DFT results

Task: estimate the r2SCAN result for MnCoNi2 (Pmmm) (-0.5% uniaxial strain along [001]).
Answer: average DOS within approximately ±0.4 eV of the Fermi level 0.880 states/eV per atom and largest local magnetic moment (spin contribution) 3.362 μ_B

Task: estimate the PBEsol result for MnO2 (Pa-3) (spins ferromagnetic).
Answer: average DOS within approximately ±0.4 eV of the Fermi level 0.333 states/eV per atom, degree of spin polarisation around E_F 21.33 % and largest local magnetic moment (spin contribution) 2.783 μ_B
Experiment gives MnO2 (rutile, P42/mnm) an ordered moment of 2.34 μB (for Mn, neutron scattering).

Task: estimate the r2SCAN result for Ta5W3C8 (R-3m).
Answer: average DOS within approximately ±0.4 eV of the Fermi level 0.354 states/eV per atom

Q: What does r2SCAN+rVV10 give for TaMo3S8 (Imm2) (+1% uniaxial strain along [010])?
A: The average DOS within approximately ±0.4 eV of the Fermi level is 0.217 states/eV per atom.

Task: estimate the GFN1-xTB (tight binding) result for NbMoS4 (P-3m1) (-0.8% biaxial strain in the (0001) plane) (remark: doubtful: it relaxed to a cell whose proportions differ from the given one's by over 8%).
Answer: average DOS within approximately ±0.4 eV of the Fermi level 0.459 states/eV per atom, strain-induced change in total energy 0.988 meV/atom and direction-averaged in-plane stress σ_ip (positive for tension) -1.365 GPa

Task: estimate the PBE+D3(BJ) result for La5Sn3 (P6_3/mcm).
Answer: average DOS within approximately ±0.4 eV of the Fermi level 1.070 states/eV per atom

Q: What does vdW-DF-C09 give for RuV2NbO8 (C2/m)?
A: The average DOS within approximately ±0.4 eV of the Fermi level is 0.444 states/eV per atom, the degree of spin polarisation around E_F is 22.22 % and the largest local magnetic moment (spin contribution) is 0.358 μ_B.

Task: estimate the LAK result for Nb5Pt3Si8 (Pm).
Answer: average DOS within approximately ±0.4 eV of the Fermi level 0.400 states/eV per atom